Calculated properties

PtNiZn3 in C2/c, #15 / DFT-r2SCAN / unit cell dimension a 4.444 Å / cell length b 13.72 Å / lattice parameter c 4.445 Å / density 11.38 g/cm³ / ⟨d_NN⟩ 2.585 Å / cell angle beta (conventional cell) 104.3 degrees
ScCu2InO4 in C2/m, #12 / DFT-HSE06 / calculated maximum gap around the Fermi energy 2.544 eV / calculated gap between the highest occupied and lowest unoccupied levels 2.544 eV
SnSeTe (100) surface in C2/m, #12, 11.6 Å slab / DFT-PBEsol (remark: doubtful: the cell's symmetry or starting geometry may have kept it from a lower structure) / ⟨d_NN⟩ 2.739 Å / slab thickness between the outermost nuclei 9.518 Å / minimum interatomic distance 2.622 Å
In2Al3Ga3Te4S4 in Cm, #8 / HSE06+D3 / Ga–neighbour distance averaged over the 4 closest atoms 2.526 Å / Al–neighbour distance averaged over the 4 closest atoms 2.471 Å
ScZrPSe in R3m, #160, P_Se⁰ defect, 52-atom cell, μ_i = μ_i(pure element) / DFT-r2SCAN / formation energy 0.52 eV
Ni2Ag2In5Bi (11-20) surface in P3m1, #156, 4.5 Å slab / HISS / work function φ 4.14 eV
HfTa3V4C8 in Pm, neutral Hf-on-Ta antisite (site 1 of 3), 32-atom cell / DFT-HSE06 / density of states N(E) averaged over approximately E_F ± 0.4 eV 0.309 states/eV per atom
GeSi11 in Fmm2, neutral Si vacancy (site 8 of 8), 36-atom cell, Ge-rich / DFT (LDA) (remark: doubtful: it includes the strain energy of another functional's geometry) / formation energy 3.56 eV
Sc2In2GaN5 in C2/m, #12 / DFT-PBEsol (remark: doubtful) / conduction-band effective mass 0.19 m₀
CoPt3Ni2 (100) surface in C2/m, #12, 19.4 Å slab / DFT-PBEsol / density of states N(E) averaged over approximately E_F ± 0.2 eV 1.346 states/eV per atom / spin polarization ratio near the Fermi energy -59.86 % / maximum site-projected spin moment 1.976 μB
β-lutetium pyrosilicate, Te_Si defect, 1 of 6 replaced / DFT-HSE06 / unit cell dimension a 6.819 Å / cell length b 8.949 Å / lattice parameter c 4.790 Å / ⟨d_NN⟩ (dopant site, 4-fold coordination) 1.946 Å / relative change in mean atomic volume 2.005 %
Co3Cu2Al8 in Cmmm, #65 / DFT-r2SCAN / unit cell dimension a 8.011 Å / cell length b 11.37 Å / lattice parameter c 4.024 Å
Au8Ge in I4/mmm, (110) surface, 6.2 Å film / r2SCAN+SOC / work function φ 5.18 eV
Rb4SSe in P4/mmm, #123 / DFT-PBEsol / ΔH_f -1.05 eV/atom
Hg2Zn3S5 in Imm2, #44 / r2SCAN+rVV10 (remark: doubtful: it includes the strain energy of another functional's geometry) / ΔH_f -0.70 eV/atom
PtTaNbS4Se2 in Cm, #8 / r2SCAN+rVV10 / calculated energy band gap 0.00 eV
CeRh2Ge2 (100) surface in I4/mmm, #139, 6.2 Å slab / DFT-HSE06 / net spin moment 0.24 μB/atom
Sc5SiS4 in I4/m, Ni substituting for Si, 1 in 4 / DFT-PBEsol / energy of substitution 1.01 eV
Sc4CNSe2 in P2/m, #10, Ta_Sc defect (next to 2 C and 1 N), 1 of 16 replaced / DFT-HSE06 / density of states N(E) averaged over approximately E_F ± 0.4 eV 0.186 states/eV per atom
Pb4Sn2Se5Te in P3m1, neutral Pb vacancy (site 2 of 4), 36-atom cell / DFT-r2SCAN / average nearest-neighbor outward relaxation at the defect site 0.071 Å / maximum host-atom displacement 0.191 Å
CdAl2SnO6 in R3, #146, Na_Cd defect, 1 of 7 replaced / r2SCAN+D3(BJ)-ATM (remark: doubtful) / total magnetic moment per cell 0.499 μB / maximum site-projected spin moment 0.023 μB
KRuO3 in P2_1/c, #14 / BEEF-vdW / maximum site-projected spin moment 0.622 μB
La3Ru in Pnma, #62, Os_Ru defect, 1 of 8 replaced / DFT-HSE06 (remark: doubtful: the cell isn't fully relaxed) / density of states N(E) averaged over approximately E_F ± 0.4 eV 0.871 states/eV per atom
M'-yttrium tantalate in P2/c, #13 / DFT-HSE06 / unit cell dimension a 5.111 Å / cell length b 5.475 Å / lattice parameter c 5.292 Å; vs lab value: a = 5.11, c = 5.292 Å (XRD, on the paper's own axes)
WAlO4 in C2/m, #12 / AM05 / calculated maximum gap around the Fermi energy 1.092 eV / calculated gap between the highest occupied and lowest unoccupied levels 1.092 eV
Au2Sb (11-20) surface in P6_3/mmc, #194, 8.3 Å slab / DFT-r2SCAN / ⟨d_NN⟩ 2.717 Å / slab thickness between the outermost nuclei 6.261 Å / minimum interatomic distance 2.681 Å
Al2CS in P-4m2, #115, As_C defect, 1 of 8 replaced / DFT (LDA) (remark: doubtful: it includes the strain energy of another functional's geometry) / energy of substitution -0.37 eV
AuCuSn2 in P1, #1, Cu_i⁰ defect, 24 atoms/cell / DFT-HSE06 / density of states N(E) averaged over approximately E_F ± 0.4 eV 0.317 states/eV per atom
SrAuP in P-6m2, #187, Ca_Sr defect (site 1 of 2), 1 of 12 replaced / DFT-PBEsol / density of states N(E) averaged over approximately E_F ± 0.4 eV 0.211 states/eV per atom
HfAuAl in P-6m2, #187 / PET-OMat-S (machine-learned potential) (remark: without LO-TO splitting) / top zone-centre optical mode 317 1/cm
ZrAuGa2 in P4/mmm, #123, Zr_Au⁰ defect, 32-atom cell, μ_i = μ_i(pure element) / DFT-HSE06 (remark: doubtful: it includes the strain energy of another functional's geometry) / formation energy 0.42 eV
ScAl2N3 in Cm, #8 / B3LYP / calculated maximum gap around the Fermi energy 5.207 eV / calculated gap between the highest occupied and lowest unoccupied levels 5.207 eV